DFT results

Calculations on galena (PbS) [#225] with RPBE yield an enthalpy of formation of -0.51 eV atom⁻¹. Measurements on it find a formation enthalpy of -100.4 kJ/mol (298 K).

Calculations on MnB$_{4}$ [#14] with DFT-LDA yield a B$_{0}$ of 303 GPa. In experiments on it, the bulk modulus is 254 GPa (monoclinic, Peierls-distorted, synchrotron powder X-ray diffraction in diamond anvil cell).

Calculations on Li2EuGeS4 [I-42m] with r2SCAN meta-GGA yield a V/N of 20.5 A^3/atom.

Calculations on K$_{2}$Ce(PO$_{4}$)$_{2}$ [#141] with DFT (PBEsol) yield a unit cell dimension a of 6.844 Å and a unit cell dimension c of 17.752 Å. Measurements on K2Ce(PO4)2 (I41/amd) find a = 7.032, c = 16.68 Å (diffraction).

With HSEsol, we obtain for alpha-Dy$_{2}$S$_{3}$ (remark: 4f levels left out) a calculated electronic band gap of 1.31 eV. Experimentally, it has a band gap of 1.77 eV (orthorhombic).

Calculations on Fe2As [P4/nmm] with vdW-DF2 yield a unit cell dimension a of 3.988 Å and a unit cell dimension c of 5.761 Å. Experimentally, it has a = 3.627, c = 5.973 Å (Cu2Sb type).

With HSE06+D3, we obtain for CsGdCdSe$_{3}$ [#63] an enthalpy of formation of -1.56 eV atom⁻¹.

With r2SCAN+D4, we obtain for cubic Laves phase LaAl$_{2}$ [#227] a B$_{0}$ of 72 GPa. When it is measured, the bulk modulus is 69 GPa.

With BLYP, we obtain for tetragonal ZnF$_{2}$ a calculated minimum vertical gap between the valence and conduction bands of 3.54 eV. In the lab, ZnF2 (P42/mnm) shows a band gap of 7.0 eV.

With vdW-DF2, we obtain for L12 LuPt$_{3}$ [#221] an enthalpy of formation of -1.07 eV atom⁻¹.

Calculations on W$_{5}$B$_{21}$ [#176] with optB86b-vdW yield an enthalpy of formation of -0.22 eV atom⁻¹.

Calculations on MnSO$_{4}$ [#63] with DFT (PBE) yield a unit cell dimension a of 5.336 Å, a length of lattice vector b of 8.199 Å and a unit cell dimension c of 6.917 Å. Experiment gives MnSO4 (Cmcm) a = 5.267, b = 8.046, c = 6.848 Å (diffraction, on the paper's own axes).